When GeHf₅N₈ in Pm, monoclinic is calculated with PET-OMAD-S+D3(BJ) (machine-learned potential), the atomic volume is 14.8 Å³/atom. We ran DFT-PBEsol on HfTi₄C₂N₃ in R3m, rhombohedral (+1% biaxial strain in the (0001) plane) and found that its atomic volume is 10.2 Å³/atom. When NbMoSSe3 in P3m1 (+1% biaxial strain in the (0001) plane) is calculated with GFN1-xTB (tight binding) (remark: doubtful: it relaxed to a cell whose proportions differ from the given one's by over 8%), the atomic volume is 18.6 Å³/atom. When MgTi₂O₄ in Fd3̄m, cubic is calculated with DFT (LDA), the atomic volume is 10.5 Å³/atom. When Ta in Im-3m is calculated with DFT-PBE, the atomic volume is 18.3 Å³/atom. In experiments on it, the volume is 18.06 Å³/atom (diffraction). When In₃NSb₂ in Immm, orthorhombic is calculated with PBE+D3(BJ), the atomic volume is 22.5 Å³/atom. We ran DFT (LDA) on Zr2TiSe6 in P-3m1 and found that its atomic volume is 20.1 Å³/atom. When Zn₂PH in P6̄m2, hexagonal (at 2 GPa) is calculated with DFT-PBEsol, the atomic volume is 15.4 Å³/atom. We ran DFT-PBEsol on MgGeTi₂O₆ in R3, rhombohedral (+3% biaxial strain in the (11-20) plane) and found that its atomic volume is 11.2 Å³/atom. We ran DFT-PBEsol on ordered Ge₀.₅Si₀.₅O₂ in Cmmm, orthorhombic (+1.5% uniaxial strain along [100]) and found that its atomic volume is 8.7 Å³/atom. We ran PET-OMat-S (machine-learned potential) on CoAg₃Cu₂Sn₆ in P3̄m1, trigonal (+1% uniaxial strain along [11-20]) and found that its atomic volume is 21.2 Å³/atom. We ran CHGNet 0.3.0 (machine-learned potential) on YScGa₂O₆ in P3̄m1, trigonal (-3% biaxial strain in the (10-10) plane) and found that its atomic volume is 11.8 Å³/atom. When zincblende HgTe is calculated with PET-OMat-S (machine-learned potential), the atomic volume is 37.1 Å³/atom. In experiments on HgTe (F-43m), the volume is 33.70 Å³/atom (diffraction). We ran SevenNet-0 (machine-learned potential) on BiGaO3 in R-3c and found that its atomic volume is 12.0 Å³/atom. We ran DFT-PBE on Tl₂CdGeTe₄ in I4̄2m, tetragonal (+2% uniaxial strain along [001]) and found that its atomic volume is 34.4 Å³/atom. Experimentally, unstrained Tl2CdGeTe4 (I-42m) has a volume of 31.08 Å³/atom (175 K, diffraction). We ran DFT-PBEsol on Na2Te3 in Cmce and found that its atomic volume is 30.3 Å³/atom. We ran EAM (force field) on FeCoNi in Imm2 and found that its atomic volume is 11.2 Å³/atom. When ordered Hf₀.₇₅Ti₀.₂₅O₂ in C222, orthorhombic (+2% biaxial strain in the (001) plane) is calculated with DFT-PBE, the atomic volume is 13.7 Å³/atom. When Cs2AgInCl6 double perovskite in Fm-3m (-2% uniaxial strain along [111]) is calculated with MACE-MPA-0+D3(BJ) (machine-learned potential), the atomic volume is 29.1 Å³/atom. Experiment gives unstrained Cs2AgInCl6 (Fm-3m) a volume of 28.68 Å³/atom (213 K, diffraction). We ran DFT-PBE on Ho₂Co₄Cu₂P₅ in I4/mmm, tetragonal and found that its atomic volume is 13.9 Å³/atom. When ordered W₀.₅Mo₀.₅S₁.₅Te₀.₅ in P3m1, trigonal (+3% biaxial strain in the (0001) plane) is calculated with PBE+D3(BJ), the atomic volume is 19.7 Å³/atom. We ran SevenNet-0 (machine-learned potential) on YLuSc₂In₂N₆ in C2, monoclinic (at 2 GPa) and found that its atomic volume is 12.8 Å³/atom. When TiPtS₂Se₂ in P3̄m1, trigonal (+2% biaxial strain in the (0001) plane) is calculated with GFN1-xTB (tight binding) (remark: doubtful: it relaxed to a cell whose proportions differ from the given one's by over 8%), the atomic volume is 18.2 Å³/atom. When ordered Si₀.₂₅Ge₀.₇₅O₂ in Immm, orthorhombic (-3% biaxial strain in the (001) plane) is calculated with DFT-PBEsol, the atomic volume is 8.6 Å³/atom.